Calculated properties

At the HSE level, cubic RbAu in Pm3̄m shows a theoretical bandgap of 0.3 eV.
Measurements on ZnCo2O4 (Fd-3m) find an optical gap of 2.26 eV (film, optical transmission). According to r²SCAN+U, spinel ZnCo₂O₄ has a theoretical bandgap of 2.6 eV.
According to HSE, rhombohedral Li₇N₂F in R3m has a net spin moment of 0.0 μB per atom.
Experiment gives FeSe2 (Pnnm) a density of 7.134 g/cm³ (300 K). According to r²SCAN, ferroselite (FeSe₂) has a density of 7.19 g cm⁻³ and a cohesive energy of the solid of 3.54 eV per atom.
Experiment gives LiCoO2 (R-3m) a density of 5.1 g/cm³ (layered, theoretical density). At the r²SCAN level, layered LiCoO₂ shows a density of 5.12 g cm⁻³, a formation energy with respect to competing phases of -53 meV per atom and a cohesive energy of the solid of 4.75 eV per atom.
As measured, Cs2ZrCl6 (Fm-3m) has a density of 3.33 g/cm³ (cubic). According to r²SCAN, vacancy-ordered double perovskite Cs₂ZrCl₆ has a density of 3.26 g cm⁻³, a formation energy with respect to competing phases of -162 meV per atom and a cohesive energy of the solid of 3.98 eV per atom.
In experiments on BiMnO3 (perovskite), the density is 8.43 g/cm³ (from unit-cell volume). At the r²SCAN+U level, monoclinic BiMnO₃ in C2/c shows a density of 8.41 g cm⁻³ and a formation energy with respect to competing phases of 21 meV per atom.
According to HSE, cubic perovskite AgMgF₃ has a theoretical bandgap of 4.2 eV.
According to rev-vdW-DF2, trigonal Ca₃PtI₄ in P3̄m1 has a formation energy of -1.4 eV per atom.
At the HSE level, rhombohedral SrThAs₂ in R3̄m shows a theoretical direct gap E_g^dir of 1.17 eV.
At the r²SCAN level, orthorhombic MnCoSi₄ in Pmmm shows a theoretical bandgap of 0.0 eV.
According to r²SCAN, Y4Ir in Pbcm has a net spin moment of 0.2 μB per atom.